Calculated properties

| Crystal | Symmetry | Case | observed | Theory | Mean atomic volume [Å³/atom] |
|---|---|---|---|---|---|
| Cs2PdH6 | Fm-3m | - | - | PBEsol | 19.4 |
| YSH | P-6m2 | -1.6% biaxial strain in the (11-20) plane | - | r²SCAN | 14.8 |
| CdPtH6 | R-3 | - | - | SevenNet-l3i5 (machine-learned potential) | 10.4 |
| TiVGe | I4/mmm | +0.5% uniaxial strain along [100] | - | PBEsol | 14.6 |
| MgHg3S2Te2 | R3m | +2% biaxial strain in the (0001) plane | - | vdW-DF2 | 34.8 |
| Ti3N | Cmmm | - | - | HSE06 | 13.5 |
| ordered TlAl0.5Ga0.5S2 | I-42m | - | - | rMS-RPBEl | 26.4 |
| AlN | - | -0.75% biaxial strain in the (11-20) plane | unstrained AlN (P63mc): volume 10.43 Å³/atom (diffraction) | MEAM (force field) | 10.4 |
| NiCu3Ag2 | P-3m1 | +2% uniaxial strain along [0001] | - | HSE06 | 13.9 |
| SnSi7 | P-4m2 | +1% biaxial strain in the (001) plane | - | TPSS | 22.1 |
| CaZn | Pm-3m | - | - | r²SCAN | 24.4 |
| ordered In0.75Al0.25As0.75Sb0.25 | Pmm2 | at 2 GPa | - | HSE06 | 27.5 |
| Zr4PdZn | Cmmm | - | - | r²SCAN | 20.3 |
| monoclinic V6C5 | C2/m | - | V6C5 (P3112): volume 9.79 Å³/atom (diffraction) | r²SCAN | 9.7 |
| Sc5Co4Cu | P4/mmm | - | - | PBEsol | 14.9 |
| zinc-blende HgTe | - | - | volume 33.85 Å³/atom (diffraction) | PET-MAD-S 1.6 (machine-learned potential) | 35.6 |